With r2SCAN, we obtain for Nb2W2As3P5 (Cm) (+1% uniaxial strain along [010]) (remark: doubtful: the average over energy may be far from the value at the Fermi level itself, and can even change the other way) a density of states within about 0.4 eV of the Fermi energy of 0.286 states/eV per atom.
Calculations on wurtzite zinc telluride (+1% biaxial strain in the (0001) plane, other dimensions held) with HSE06@PBE yield a computed smallest direct gap of 1.841 eV. Experimentally, ZnTe (P63mc) has a band gap of 2.3 eV (nanostructure, micro-photoluminescence of single nanowires at room temperature).
With PBE, we obtain for orthorhombic In₄P₂AsSb (Amm2, #38) an atomic volume of 29.6 Å3/atom.
With PBEsol, we obtain for tetragonal NaLaZr₂O₆ (I4̄2m, #121) a computed smallest direct gap of 3.700 eV.
Calculations on rhombohedral Hf₂CN (R3̄m, #166) (+2% uniaxial strain along [0001]) with LDA yield a density of states within about 0.2 eV of the Fermi energy of 0.230 states/eV per atom, an avg. Fermi velocity v_F of 8.947 10⁵ m/s, an E_strained − E_unstrained of 6.065 meV atom⁻¹ and a σ (uniaxial, tension positive) of 8.787 GPa.
With PBEsol, we obtain for cubic chromium mononitride (Fm3̄m, #225) (on the lattice of NbN) a density of states within about 0.2 eV of the Fermi energy of 0.855 states/eV per atom, an avg. Fermi velocity v_F of 2.178 10⁵ m/s, a degree of spin polarisation around E_F of 79.26 % and a highest spin magnetic moment among all atomic sites of 2.803 μ_B. When unstrained CrN (Fm-3m) is measured, the ordered moment is 2.4 μB (for Cr, in the orthorhombic phase below the Néel point, by neutron diffraction).
Calculations on HfOsSi (P-62m) with r2SCAN yield a formation enthalpy of -0.89 eV atom⁻¹.
With PBEsol, we obtain for trigonal ordered Cd₀.₅Zn₀.₅S (P3m1, #156) a unit cell dimension a of 3.940 Å, a lattice constant c of 6.535 Å, a mass density of 4.573 g cm⁻³ and an average nearest-neighbor distance of 2.374 Å.